Simulation summary

Task: estimate the r²SCAN result for RhTe (#194).
Answer: plasma frequency 5.7 eV, Fermi velocity vF (rms) 0.65 ×10⁶ m/s, N_↑(EF) + N_↓(EF) 0.58 per eV per atom, λe-ph 0.64, transport e-ph coupling strength (λtr) 0.72 and energy below which phonons contribute 50% of the transport coupling constant λtr 12 meV

Task: estimate the r²SCAN result for ZrB (R-3m).
Answer: plasma frequency 3.8 eV, Fermi velocity vF (rms) 0.50 ×10⁶ m/s, ω_log 24 meV, ħω̄_2 34 meV, λ⟨ω²⟩ 240 meV² and phonon energy at which the cumulative electron-phonon coupling λ(ω) reaches half its total 24 meV

Task: estimate the r²SCAN result for cubic Laves phase Rh₂Y.
Answer: plasma frequency 3.7 eV, Fermi velocity vF (rms) 0.45 ×10⁶ m/s, N_↑(EF) + N_↓(EF) 0.47 per eV per atom, λe-ph 0.29, transport e-ph coupling strength (λtr) 0.30 and energy below which phonons contribute 50% of the transport coupling constant λtr 16 meV

Q: What does PBEsol+SOC give for Ca₂Pt₃Zn (#166)?
A: The plasma frequency is 3.5 eV, the Fermi velocity vF (rms) is 0.52 ×10⁶ m/s, the ω_log is 13 meV, the ħω̄_2 is 15 meV, the λ⟨ω²⟩ is 42 meV² and the phonon energy at which the cumulative electron-phonon coupling λ(ω) reaches half its total is 12 meV.

Task: estimate the r²SCAN result for Sm2Pd2Cd (P4/mbm).
Answer: Drude plasma frequency in the a direction 3.9 eV and plasma energy along the c axis 3.5 eV

Task: estimate the r²SCAN result for Ba2TaO4 (I4/mmm).
Answer: Drude plasma frequency in the a direction 3.8 eV and plasma energy along the c axis 2.4 eV

Task: estimate the r²SCAN result for InIr₂Sc (#123).
Answer: plasma frequency 3.3 eV, Fermi velocity vF (rms) 0.60 ×10⁶ m/s, ω_log 12 meV, ħω̄_2 17 meV, λ⟨ω²⟩ 30 meV² and phonon energy at which the cumulative electron-phonon coupling λ(ω) reaches half its total 13 meV

Q: What does r²SCAN give for Mg₁₂Sr (#139)?
A: The Drude plasma frequency in the a direction is 4.0 eV and the plasma energy along the c axis is 5.2 eV.

Task: estimate the r²SCAN result for Sm2Pd2Pb (P4/mbm).
Answer: Drude plasma frequency in the a direction 3.5 eV and plasma energy along the c axis 5.0 eV

Experiment gives GeLaPt (I41md) an electron–phonon coupling constant of 0.67 (tetragonal LaPtSi-type, ordered ternary variant of alpha-ThSi2, by McMillan's formula, specific heat and Tc).
Task: estimate the r²SCAN result for GeLaPt (#109).
Answer: plasma frequency 3.0 eV, Fermi velocity vF (rms) 0.37 ×10⁶ m/s, N_↑(EF) + N_↓(EF) 0.59 per eV per atom, λe-ph 0.95, transport e-ph coupling strength (λtr) 1.02 and energy below which phonons contribute 50% of the transport coupling constant λtr 8.8 meV

Task: estimate the PBEsol+SOC result for InPtSc (#189).
Answer: plasma frequency 3.3 eV, Fermi velocity vF (rms) 0.33 ×10⁶ m/s, N_↑(EF) + N_↓(EF) 0.72 per eV per atom, λe-ph 0.57, transport e-ph coupling strength (λtr) 0.68 and energy below which phonons contribute 50% of the transport coupling constant λtr 8.6 meV

Task: estimate the r²SCAN result for AgAu₂Cu (#123).
Answer: plasma frequency 8.5 eV, Fermi velocity vF (rms) 1.28 ×10⁶ m/s, ω_log 9.7 meV, ħω̄_2 12 meV, λ⟨ω²⟩ 29 meV² and phonon energy at which the cumulative electron-phonon coupling λ(ω) reaches half its total 9.9 meV

Task: estimate the r²SCAN result for Al₂BaGe₂ (#139).
Answer: plasma frequency 2.1 eV, Fermi velocity vF (rms) 0.44 ×10⁶ m/s, ω_log 13 meV, ħω̄_2 20 meV, λ⟨ω²⟩ 130 meV² and phonon energy at which the cumulative electron-phonon coupling λ(ω) reaches half its total 14 meV

Task: estimate the PBEsol result for Fe6GaGe (P4/mmm).
Answer: majority-spin plasma energy 1.6 eV, majority-spin density of states at the Fermi level 0.068 per eV per atom, EPC constant λ (majority spin) 0.052, transport EPC parameter in the majority spin channel 0.056, spin-resolved plasma frequency (minority channel) 2.6 eV and minority-spin electronic density of states N_↓(EF) 0.40 per eV per atom

Q: What does PBEsol+SOC give for BiCu₃Se₄ (#121)?
A: The plasma frequency is 2.5 eV, the Fermi velocity vF (rms) is 0.31 ×10⁶ m/s, the N_↑(EF) + N_↓(EF) is 0.58 per eV per atom, the λe-ph is 0.49, the transport e-ph coupling strength (λtr) is 0.49 and the energy below which phonons contribute 50% of the transport coupling constant λtr is 6.9 meV.

Q: What does PBEsol+SOC give for MoPt (Pmma)?
A: The Drude plasma frequency in the a direction is 5.1 eV, the b-axis plasma energy is 5.8 eV and the plasma energy along the c axis is 3.4 eV.

Task: estimate the r²SCAN result for AlB2-type B₂V.
Answer: plasma frequency 6.2 eV, Fermi velocity vF (rms) 0.53 ×10⁶ m/s, N_↑(EF) + N_↓(EF) 0.41 per eV per atom, λe-ph 0.32, transport e-ph coupling strength (λtr) 0.40 and energy below which phonons contribute 50% of the transport coupling constant λtr 36 meV

Task: estimate the PBEsol result for half-Heusler MnNiSb (F-43m).
Answer: majority-spin plasma energy 5.2 eV, majority-spin density of states at the Fermi level 0.24 per eV per atom, EPC constant λ (majority spin) 0.21 and transport EPC parameter in the majority spin channel 0.22

Q: What does PBEsol+SOC give for IrPSr (#198)?
A: The plasma frequency is 2.3 eV, the Fermi velocity vF (rms) is 0.44 ×10⁶ m/s, the N_↑(EF) + N_↓(EF) is 0.23 per eV per atom, the λe-ph is 0.26, the transport e-ph coupling strength (λtr) is 0.25 and the energy below which phonons contribute 50% of the transport coupling constant λtr is 15 meV.

Task: estimate the r²SCAN result for Ta₃W (#71).
Answer: plasma frequency 6.8 eV, Fermi velocity vF (rms) 0.61 ×10⁶ m/s, ω_log 14 meV, ħω̄_2 16 meV, λ⟨ω²⟩ 140 meV² and phonon energy at which the cumulative electron-phonon coupling λ(ω) reaches half its total 16 meV

Task: estimate the r²SCAN result for MgRh₄SiZn₂ (#123).
Answer: plasma frequency 5.7 eV, Fermi velocity vF (rms) 0.78 ×10⁶ m/s, ω_log 19 meV, ħω̄_2 23 meV, λ⟨ω²⟩ 65 meV² and phonon energy at which the cumulative electron-phonon coupling λ(ω) reaches half its total 18 meV

Task: estimate the PBEsol+SOC result for LaHf2Ir2 (I4/mmm).
Answer: plasma frequency 3.4 eV, Fermi velocity vF (rms) 0.33 ×10⁶ m/s, N_↑(EF) + N_↓(EF) 0.91 per eV per atom, λe-ph 0.50, transport e-ph coupling strength (λtr) 0.49 and energy below which phonons contribute 50% of the transport coupling constant λtr 9.6 meV

Q: What does r²SCAN give for NbPd₄ (#87)?
A: The plasma frequency is 3.8 eV, the Fermi velocity vF (rms) is 0.37 ×10⁶ m/s, the N_↑(EF) + N_↓(EF) is 0.62 per eV per atom, the λe-ph is 0.29, the transport e-ph coupling strength (λtr) is 0.29 and the energy below which phonons contribute 50% of the transport coupling constant λtr is 17 meV.

Q: What does r²SCAN give for InPd₅Se (#123)?
A: The plasma frequency is 3.4 eV, the Fermi velocity vF (rms) is 0.38 ×10⁶ m/s, the ω_log is 12 meV, the ħω̄_2 is 14 meV, the λ⟨ω²⟩ is 72 meV² and the phonon energy at which the cumulative electron-phonon coupling λ(ω) reaches half its total is 12 meV.

Task: estimate the PBEsol+SOC result for Mo₂PtRh (#25).
Answer: plasma frequency 5.7 eV, Fermi velocity vF (rms) 0.58 ×10⁶ m/s, ω_log 22 meV, ħω̄_2 23 meV, λ⟨ω²⟩ 170 meV² and phonon energy at which the cumulative electron-phonon coupling λ(ω) reaches half its total 23 meV

Task: estimate the r²SCAN result for Ca₃Ga₄Mg₄ (#71).
Answer: Drude plasma frequency in the a direction 4.2 eV, b-axis plasma energy 4.0 eV and plasma energy along the c axis 3.5 eV

Q: What does PBEsol+SOC give for PdSnY (#189)?
A: The plasma frequency is 2.9 eV, the Fermi velocity vF (rms) is 0.43 ×10⁶ m/s, the ω_log is 11 meV, the ħω̄_2 is 14 meV, the λ⟨ω²⟩ is 40 meV² and the phonon energy at which the cumulative electron-phonon coupling λ(ω) reaches half its total is 12 meV.

Q: What does r²SCAN give for DyRhIn5 (P4/mmm)?
A: The Drude plasma frequency in the a direction is 5.3 eV and the plasma energy along the c axis is 4.2 eV.

Task: estimate the PBEsol result for MnPd7Ge2 (I4/mmm).
Answer: plasma frequency per spin channel 2.6 eV, single-spin density of states at the Fermi energy 0.15 per eV per atom, electron–phonon coupling constant λ for each spin channel 0.16 and transport electron-phonon coupling constant for each spin channel 0.16

Task: estimate the r²SCAN result for InPd₂Sr₂ (#15).
Answer: plasma frequency 2.6 eV, Fermi velocity vF (rms) 0.46 ×10⁶ m/s, N_↑(EF) + N_↓(EF) 0.31 per eV per atom, λe-ph 0.17, transport e-ph coupling strength (λtr) 0.16 and energy below which phonons contribute 50% of the transport coupling constant λtr 11 meV

Q: What does r²SCAN give for CaGa₂Si₂Sr (#194)?
A: The plasma frequency is 3.1 eV, the Fermi velocity vF (rms) is 0.45 ×10⁶ m/s, the N_↑(EF) + N_↓(EF) is 0.43 per eV per atom, the λe-ph is 1.08, the transport e-ph coupling strength (λtr) is 1.01 and the energy below which phonons contribute 50% of the transport coupling constant λtr is 9.0 meV.

Task: estimate the r²SCAN result for Zr3S (Cmcm).
Answer: plasma frequency 2.6 eV, Fermi velocity vF (rms) 0.32 ×10⁶ m/s, N_↑(EF) + N_↓(EF) 0.49 per eV per atom, λe-ph 0.41, transport e-ph coupling strength (λtr) 0.41 and energy below which phonons contribute 50% of the transport coupling constant λtr 18 meV